Simulation summary

## Y3CBi(10-10) surface (#194), 11.7 Å film
HSEsol results
remark: doubtful: it includes the strain energy of another functional's geometry
surface energy: 0.58 J/m2

## Tl4ZrTe4 (C2/m), (110) surface, 16.2 Å film
r²SCAN results
surface energy: 0.29 J/m2

## Pt2YbB (#180)
r²SCAN results
lattice constant a: 5.389 Å
lattice constant c: 7.664 Å
density: 14.84 g/cm³
mean distance to the nearest neighbour: 2.311 Å
shortest distance between two atoms: 2.087 Å
measured: a = 5.249, c = 7.874 Å (hexagonal CePt2B-type, powder X-ray diffraction)

## Sr2SbBr (I41/amd), (101) surface, 5.8 Å film
HSE06 results
computed band gap: 1.78 eV

## pyroxene CoSrGe2O6(001) surface, 7.9 Å film
r²SCAN results
remark: doubtful: the result may have an error that comes from the set-up or the analysis
largest spin moment on one atom: 2.628 μB

## TlRbS(110) surface (#12), 12.6 Å film
LDA results
electron affinity: 2.27 eV

## Ga7InSe6S2 (#156), In-site Cd, 1 in 4
DD-RSH-CAM results
remark: doubtful
net spin moment of the cell: 0.500 μB
largest spin moment on one atom: 0.130 μB

## Cu5Co6Ru3 (#156)
PET-OMat-S (machine-learned potential) results
elastic constant C44: 65.34 GPa
Poisson's ratio (Hill average): 0.300

## LaNi4Ga6 (P-6m2)
PBEsol results
energy of formation: -0.51 eV/atom

## ZnCd4S5 (#8), Cd-site Ag (site 4 of 4), 1 in 12
HSE06 results
computed widest gap near the Fermi level: 1.901 eV
computed gap between filled and empty levels: 0.000 eV

## MoB3 (R-3m), Ga substituting for B, 1 in 24
r²SCAN results
lattice constant a: 5.293 Å
lattice constant c: 9.394 Å
mean distance from the doped site to its 3 nearest neighbours: 1.990 Å
change in volume per atom: 3.526 %

## GaIrGe2(110) surface (#63), 10.7 Å film
r²SCAN results
density of states within about 0.2 eV of the Fermi level: 0.251 states/eV per atom

## Ag4SiSe4 (#8)
PBEsol results
elastic Debye temperature: 174.9 K

## LaIn3Bi2 (C2/c), (001) surface, 4.6 Å film
r²SCAN+SOC results
remark: doubtful: it includes the strain energy of another functional's geometry
surface energy: 0.41 J/m2

## Ta2TiGe2(100) surface (#127), 10.1 Å film
PBEsol results
density of states within about 0.2 eV of the Fermi level: 0.811 states/eV per atom

## ZnLi2SiSeSTe2 (#1)
HSE06 results
energy of mixing from Li2ZnSiSe2Te2 and Li2ZnSiS2Te2 in the C2 structure: 1.298 meV/atom